{"formula": "MgAg3ZnGa", "sg": "P21/m", "case": "(001) surface, t_film = 8.9 Å", "xc": "r2SCAN", "theoretical bandgap [eV]": 0.00}
{"formula": "Hf8Si", "sg": "I4/mmm", "case": "(100) surface, 9.3 Å film", "xc": "HSE06", "theoretical bandgap [eV]": 0.00}
{"formula": "ScVO4", "sg": "P2/c", "xc": "MS1", "theoretical bandgap [eV]": 2.33, "measured": "ScVO4 (I41/amd): optical gap = 3.49 eV (77 K, lowest band of the luminescence excitation spectrum)"}
{"formula": "TiNb7", "sg": "I4/mmm", "case": "(100) surface, t_film = 9.2 Å", "xc": "HSEsol", "theoretical bandgap [eV]": 0.00, "measured": "bulk Nb0.875Ti0.125 (alloy, Im-3m): band gap = 0 eV (a metal, no gap)"}
{"formula": "AgAuIn4", "sg": "I422", "xc": "HSE03", "theoretical bandgap [eV]": 0.00}
{"formula": "Rh3BSn", "sg": "P4/mbm", "case": "(101) surface, 10.2 Å film", "xc": "PBEsol", "theoretical bandgap [eV]": 0.00}
{"formula": "Sr2Ni2SnSi3", "sg": "Cm", "xc": "HSEsol", "theoretical bandgap [eV]": 0.00}
{"formula": "CoNiCu2", "sg": "R-3m", "case": "(11-20) surface, t_film = 4.9 Å", "xc": "PBEsol+DMFT", "theoretical bandgap [eV]": 0.00}
{"formula": "In2BiSe2S2", "sg": "Imma", "xc": "HSE06", "theoretical bandgap [eV]": 0.00}
{"formula": "BaScAuTe3", "sg": "P21/m", "case": "(110) surface, 11.5 Å film", "xc": "mBEEF", "theoretical bandgap [eV]": 1.27}
{"formula": "YScInN3", "sg": "Pmmn", "case": "(010) surface, 11.8 Å film", "xc": "SCAN+rVV10", "theoretical bandgap [eV]": 1.51}
{"formula": "La2Rh3Zn", "sg": "P63/mmc", "xc": "PBEsol", "theoretical bandgap [eV]": 0.00}